Computed values

formula; space group; experiment; method; result
orthorhombic thallium magnesium bromide (TlMgBr3); No. 62; -; DFT-HSE06; calculated minimum direct band gap 4.31 eV
tetragonal intermetallic ScCr4Fe8; No. 139; -; DFT-PBEsol; "largest atomic magnetic moment 1.08 μB; magnetization 0.52 T; unsigned degree of spin polarisation at E_F 18 %; lowest energy among non-FM spin configurations, referenced to FM 5 meV per magnetic atom"
orthorhombic Bi2Cl3I3; No. 22; -; r²SCAN+rVV10; calculated bandgap 2.70 eV
hexagonal intermetallic YHg2; No. 191; -; DFT-PBE; magnetic moment per atom 0.00 μB per atom
cubic lithium nickel chloride (Li6NiCl8); No. 225; -; r²SCAN+U; calculated bandgap 3.43 eV
orthorhombic H2K4O10Ta3; No. 38; -; DFT-r2SCAN; "mass density 6.20 g cm⁻³; ΔE vs. competing phases 52 meV per atom; atomisation energy per atom 5.66 eV/atom; D(E_F) 0.16 per eV per atom"
orthorhombic hafnium zirconium iridium antimonide (HfZr2Ir3Sb3); No. 44; -; DFT-r2SCAN; "mass density 11.43 g cm⁻³; atomisation energy per atom 6.28 eV/atom"
NaFeO2; Pna21; "ordered moment = 4.2 μB (β, for Fe, 290 K); NaFeO2 (R-3m): saturation moment per atom = 1.25 μB (in a saturating field, pulsed-field magnetization to 25 T)"; DFT-r2SCAN; "largest atomic magnetic moment 3.53 μB; magnetization 0.00 T; lowest energy among non-FM spin configurations, referenced to FM -411 meV per magnetic atom"